Simulation summary

* Ba3SiI2 (space group Fddd, no. 70), substitutional Ge on the Si site (GeSi), 1 out of 4: HSE06 theoretical widest gap near the Fermi level 0.655 eV, theoretical gap between filled and empty levels 0.655 eV
* NpPt (space group Cmcm, no. 63), (010) surface, 15.4 Å thick: PBEsol mean distance to the nearest neighbour 2.820 Å, distance between the film's outermost nuclei 12.97 Å, shortest distance between two atoms 2.783 Å
* CdI2-type NiO2, substitutional Zn on the Ni site (ZnNi), dopant: Zn, 11.1%: r2SCAN+rVV10 net spin moment of the cell 2 μB, largest spin moment on one atom 0.286 μB
* SrMgZn2Ge2 (space group P-3m1, no. 164): PET-OMat-S (machine-learned potential) lowest optical phonon at the zone centre (negative if imaginary) 49.09 cm⁻¹
* Mg3RhCu2In3 (space group P-62m, no. 189), (10-10) surface, 19.7 Å thick: HISS work function 4.15 eV
* MgMnTeO6 (space group P312, no. 149), neutral Mn interstitial (Mn_i), 27-atom cell, μ_i = μ_i(pure element): r2SCAN+rVV10 (remark: not the ground state) formation energy -0.18 eV
* TiPt7 (space group I4/mmm): MACE-MPA-0 (machine-learned potential) bulk modulus 250 GPa
* Co2Al5 (space group P6_3/mmc, no. 194), substitutional As on the Co site (AsCo) (12-fold site), 1 out of 8: AM05 density of states within about 0.4 eV of the Fermi level 0.318 states/eV per atom
* ordered Hf0.2Zr0.6Ti0.2N (space group I4mm, no. 107), substitutional O on the N site (ON) (next to 1 Hf, 1 Ti and 4 Zr), dopant: O, 20%: MN15-L density of states within about 0.4 eV of the Fermi level 0.349 states/eV per atom
* ScZrRh2 (space group Fm-3m, no. 225): HSE06 density of states within about 0.4 eV of the Fermi level 0.615 states/eV per atom
* Y3AsTe2 (space group P-3m1, no. 164), substitutional Zr on the Y site (ZrY) (next to 3 As and 3 Te), 1 out of 12: TM (remark: doubtful: it includes the strain energy of another functional's geometry) substitution energy 1.45 eV
* Ru5Co7 (space group P-6m2): HSE06 (remark: doubtful: the cell isn't fully relaxed) density of states within about 0.4 eV of the Fermi level 0.486 states/eV per atom, spin polarisation near the Fermi level -24.37 %, largest spin moment on one atom 2.267 μB
* Sc3Ag2Ga4 (space group C2/m, no. 12), (001) surface, 7.3 Å thick: HISS density of states within about 0.2 eV of the Fermi level 0.510 states/eV per atom
* Mg2LaY2 (space group Cmcm, no. 63): r2SCAN density of states within about 0.2 eV of the Fermi level 1.167 states/eV per atom
* melilite-type Ba2CuGe2O7, substitutional N on the O site (NO) (next to 2 Ge), 1 out of 28: r2SCAN substitution energy 4.79 eV
* Ti3AuH3 (space group Pm-3n, no. 223), neutral antisite Ti on the Au sublattice (TiAu), 28-atom simulation cell: r2SCAN mean outward shift of the defect site's first shell of neighbours -0.012 Å, largest shift of a host atom 0.065 Å
* ZrNbAlC (space group P-6m2, no. 187), (11-20) surface, 4.8 Å thick: LDA density of states within about 0.2 eV of the Fermi level 0.636 states/eV per atom
* Fe2Pd7 (space group Fmmm, no. 69): PBEsol lowest optical phonon at the zone centre (negative if imaginary) 108.8 cm⁻¹
* Ba4GaO (space group Pmn2_1, no. 31), neutral O vacancy (VO), 24-atom cell, μ_i = μ_i(pure element): r2SCAN+D3(BJ) formation energy 5.48 eV
* YPd4Sb2 (space group P4_2/mnm, no. 136), neutral Pd vacancy (VPd), 28-atom cell, μ_i = μ_i(pure element): PET-OMAD-S (machine-learned potential) formation energy 1.05 eV
* Fr2AgInCl6 (space group Fm-3m, no. 225), substitutional O on the Cl site (OCl), 1 out of 24: r2SCAN+D3(BJ)-ATM net spin moment of the cell 0.999 μB, largest spin moment on one atom 0.552 μB
* Y3PtAl3Si2 (space group P-62m, no. 189), neutral Y vacancy (VY), 27-atom cell, μ_i = μ_i(pure element): PET-MAD-S 1.6 (machine-learned potential) formation energy 3.00 eV
* Ba3Ga4Si2 (space group C2/m), (110) surface, 16.2 Å film: MS-PBEl work function 2.92 eV
* HfS2 (space group R-3m, no. 166): r2SCAN+D3(BJ) theoretical band gap 1.28 eV [experiment: HfS2 (1T octahedral layered, P-3m1): band gap 1.96 eV]
* ordered ZrSiTe0.5Se0.5 (space group P4mm, no. 99): WC (remark: doubtful: it includes the strain energy of another functional's geometry) formation energy -1.00 eV/atom
* Ta2NbV2N5 (space group P3m1, no. 156), neutral antisite vanadium on the Ta sublattice (site 1 of 2), 40-atom cell, μ_i = μ_i(pure element): HSE06 (remark: doubtful: it includes the strain energy of another functional's geometry) formation energy 0.11 eV
* RbKHgTe (space group F-43m), Li substituting for K, 1 in 8: MS-B86bl (remark: doubtful: it includes the strain energy of another functional's geometry) substitution energy 0.55 eV
* Mn2Co21B6 (space group Fm-3m), Ga substituting for B, 1 in 6: HSE06 (remark: doubtful: it includes the strain energy of another functional's geometry) substitution energy 1.91 eV
* double perovskite Sr2AlTaO6 (space group Fm-3m, no. 225), substitutional Ag on the Ta site (AgTa), 1 out of 4: r2SCAN lattice constant a 7.779 Å, mean distance from the doped site to its 6 nearest neighbours 1.991 Å, change in volume per atom -0.293 %
* HfZr2NbN4 (space group R-3m, no. 166): r2SCAN+SOC (remark: doubtful: it includes the strain energy of another functional's geometry) formation energy -1.72 eV/atom
* Ta4Ir (space group I4/m), (100) surface, 7.1 Å film: BEEF-vdW (remark: doubtful: it includes the strain energy of another functional's geometry) surface energy 2.79 J/m2
* CaNiN (space group P42/mmc), B substituting for N, 1 in 8: r2SCAN lattice constant a 3.556 Å, lattice constant c 7.062 Å, mean distance from the doped site to its 2 nearest neighbours 1.797 Å, change in volume per atom 2.158 %